hybrid DFT (HSE06) gives a N_S center (3-fold site) in Ba2 Cu5 La1 S6 (C2/m) (sublattice concentration 1/12) a computed largest spacing between adjacent energy levels near the Fermi level of 0.910 eV, a computed E_gap (HOMO-LUMO) of 0.683 eV, a total spin magnetic moment of the cell of 1 Bohr magnetons and a maximum local spin moment of 0.246 Bohr magnetons.

r2SCAN+D3(BJ) gives a neutral Li interstitial in NbVI6 (P-31m) (24-atom cell) a computed largest spacing between adjacent energy levels near the Fermi level of 0.248 eV and a computed E_gap (HOMO-LUMO) of 0.000 eV.

GAM gives ordered MgSe₀.₅Te₀.₅ (Cm) a computed largest spacing between adjacent energy levels near the Fermi level of 2.179 eV and a computed E_gap (HOMO-LUMO) of 2.179 eV.

hybrid DFT (HSE06) predicts that a Sb_Te center (site 5 of 7) in Hg3 Mg2 Te7 Zn2 (Cm) (7.14% Sb doping) has a computed largest spacing between adjacent energy levels near the Fermi level of 0.944 eV and a computed E_gap (HOMO-LUMO) of 0.000 eV.

DFT-LDA gives a Mn_Ir center in H6 Ir1 Na1 Pb1 (F-43m) (sublattice concentration 1/4) a computed largest spacing between adjacent energy levels near the Fermi level of 0.874 eV and a computed E_gap (HOMO-LUMO) of 0.000 eV.

hybrid DFT (HSE06) gives a La_Sr center in Ba1 Mn1 O4 Sr1 (I4mm) (sublattice concentration 1/4) a computed largest spacing between adjacent energy levels near the Fermi level of 0.765 eV, a computed E_gap (HOMO-LUMO) of 0.000 eV, a total spin magnetic moment of the cell of 1 Bohr magnetons and a maximum local spin moment of 3.575 Bohr magnetons.

DFT (PBEsol) predicts that Al5PSb4 (Cm) has a computed largest spacing between adjacent energy levels near the Fermi level of 0.673 eV and a computed E_gap (HOMO-LUMO) of 0.673 eV.

hybrid DFT (HSE06) predicts that SrPt4P6 (C2/c) has a computed largest spacing between adjacent energy levels near the Fermi level of 0.805 eV and a computed E_gap (HOMO-LUMO) of 0.805 eV.

hybrid DFT (HSE06) predicts that Ag substituting for Cu in Cu2InAlTe4 (I-42m) (25% Ag) has a computed largest spacing between adjacent energy levels near the Fermi level of 1.078 eV and a computed E_gap (HOMO-LUMO) of 1.078 eV.

hybrid DFT (HSE06) gives a neutral v_S center in Cs1 Ir1 S2 (P6₃/mmc) (cell size N_atoms = 32) a computed largest spacing between adjacent energy levels near the Fermi level of 1.512 eV and a computed E_gap (HOMO-LUMO) of 1.512 eV.

hybrid DFT (HSE06) predicts that a N_C center (next to 4 Si) in C5 Si3 Ti2 (Imm2) (sublattice concentration 1/25) has a computed largest spacing between adjacent energy levels near the Fermi level of 1.647 eV and a computed E_gap (HOMO-LUMO) of 0.000 eV.

hybrid DFT (HSE06) gives a Se_Ta center in fergusonite GdTaO₄ (C2/c) (sublattice concentration 1/4) a computed largest spacing between adjacent energy levels near the Fermi level of 2.501 eV, a computed E_gap (HOMO-LUMO) of 1.925 eV, a total spin magnetic moment of the cell of 29 Bohr magnetons and a maximum local spin moment of 6.944 Bohr magnetons.

DFT (PBEsol) predicts that Ba7F12Cl2 (P-6) has a computed largest spacing between adjacent energy levels near the Fermi level of 6.027 eV and a computed E_gap (HOMO-LUMO) of 6.027 eV.

DFT (r2SCAN) gives Zn substituting for Al (next to 3 P and 1 Sb) in Al5PAsSb3 (R3m) (1 in 20) a computed largest spacing between adjacent energy levels near the Fermi level of 0.933 eV and a computed E_gap (HOMO-LUMO) of 0.000 eV.

PBEsol+D3(BJ) gives a neutral Naᵢ center in Cs2 F6 Na1 Tl1 (Fm-3m) (cell size N_atoms = 40) (remark: doubtful) a computed largest spacing between adjacent energy levels near the Fermi level of 3.354 eV.

hybrid DFT (HSE06) predicts that a Si_Al center (site 4 of 4) in Al2 As2 In1 P1 (P3m1) (sublattice concentration 1/16) has a computed largest spacing between adjacent energy levels near the Fermi level of 0.318 eV and a computed E_gap (HOMO-LUMO) of 0.000 eV.

hybrid DFT (HSE06) gives Rb2LiLuCl6 (Fm-3m) a computed largest spacing between adjacent energy levels near the Fermi level of 6.752 eV and a computed E_gap (HOMO-LUMO) of 6.752 eV.

DFT-LDA gives Zn2Ta4SO11 (Pm) a computed largest spacing between adjacent energy levels near the Fermi level of 2.200 eV and a computed E_gap (HOMO-LUMO) of 2.200 eV.

hybrid DFT (HSE06) gives ordered Mg₀.₅Cd₀.₂₅Hg₀.₂₅Se (P3m1) a computed largest spacing between adjacent energy levels near the Fermi level of 1.417 eV and a computed E_gap (HOMO-LUMO) of 1.417 eV.

TASK gives a Sc_Lu center in Lu1 O4 V1 (C2/c) (sublattice concentration 1/4) a computed largest spacing between adjacent energy levels near the Fermi level of 3.183 eV and a computed E_gap (HOMO-LUMO) of 3.183 eV. When undoped Lu1 O4 V1 (I41/amd) is measured, the band gap is 3.8 eV (single crystal).

hybrid DFT (HSE06) predicts that a Ba_Cs center in Cs2 S2 Zn1 (Ibam) (sublattice concentration 1/12) (remark: doubtful: the run may have ended in a false, metastable or unconverged electronic or spin state) has a computed largest spacing between adjacent energy levels near the Fermi level of 3.474 eV, a total spin magnetic moment of the cell of 0.000 Bohr magnetons and a maximum local spin moment of 0.000 Bohr magnetons.

HSE06@PBE predicts that tetragonal BiOCl has a computed largest spacing between adjacent energy levels near the Fermi level of 3.555 eV and a computed E_gap (HOMO-LUMO) of 3.555 eV. In the lab, BiOCl (P4/nmm) shows a band gap of 3.3 eV (matlockite, indirect, approximate).

r2SCAN+D4 predicts that ordered ZnCl₁.₅Br₀.₅ (Pmm2) has a computed largest spacing between adjacent energy levels near the Fermi level of 3.576 eV and a computed E_gap (HOMO-LUMO) of 3.576 eV.

DFT (PBEsol) predicts that a Hf_Ca center in scheelite-type CaWO₄ (25% Hf doping) (remark: doubtful: the moment doesn't fit the electron count, so bands are partly filled on this k-mesh) has a computed largest spacing between adjacent energy levels near the Fermi level of 2.997 eV and a computed E_gap (HOMO-LUMO) of 0.000 eV.

hybrid DFT (HSE06) predicts that Br2 I4 Pt1 Rb2 (I4/mmm) has a computed largest spacing between adjacent energy levels near the Fermi level of 1.224 eV and a computed E_gap (HOMO-LUMO) of 1.224 eV.

hybrid DFT (HSE06) predicts that an As_Te center in Ga2 Se2 Te1 (I4₁md) (sublattice concentration 1/6) has a computed largest spacing between adjacent energy levels near the Fermi level of 1.267 eV, a computed E_gap (HOMO-LUMO) of 1.267 eV, a total spin magnetic moment of the cell of 1 Bohr magnetons and a maximum local spin moment of 0.459 Bohr magnetons.

hybrid DFT (HSE06) predicts that ordered In₀.₅Ga₀.₅P₀.₅Sb₀.₅ (I2₁2₁2₁) has a computed largest spacing between adjacent energy levels near the Fermi level of 1.003 eV and a computed E_gap (HOMO-LUMO) of 1.003 eV.

hybrid DFT (HSE06) predicts that Hf1 Se3 (P2₁/m) has a computed largest spacing between adjacent energy levels near the Fermi level of 0.975 eV and a computed E_gap (HOMO-LUMO) of 0.975 eV. Measurements on it find a band gap of 1.02 eV.

hybrid DFT (HSE06) gives an Al_Ga center in F6 Ga1 Tl1 (R-3) (sublattice concentration 1/4) a computed largest spacing between adjacent energy levels near the Fermi level of 5.005 eV and a computed E_gap (HOMO-LUMO) of 5.005 eV.

DFT (r2SCAN) gives a neutral P vacancy (site 1 of 4) in GaAl4P4As (Cm) (30-atom cell) a computed largest spacing between adjacent energy levels near the Fermi level of 1.121 eV and a computed E_gap (HOMO-LUMO) of 0.000 eV.

hybrid DFT (HSE06) gives chalcopyrite-type CuPN₂ a computed largest spacing between adjacent energy levels near the Fermi level of 3.293 eV and a computed E_gap (HOMO-LUMO) of 3.293 eV.

DD-PBE0 gives P substituting for O in La2C2N4O (C2/c) (1 in 6) a computed largest spacing between adjacent energy levels near the Fermi level of 2.445 eV, a computed E_gap (HOMO-LUMO) of 2.445 eV, a total spin magnetic moment of the cell of 1 Bohr magnetons and a maximum local spin moment of 0.537 Bohr magnetons.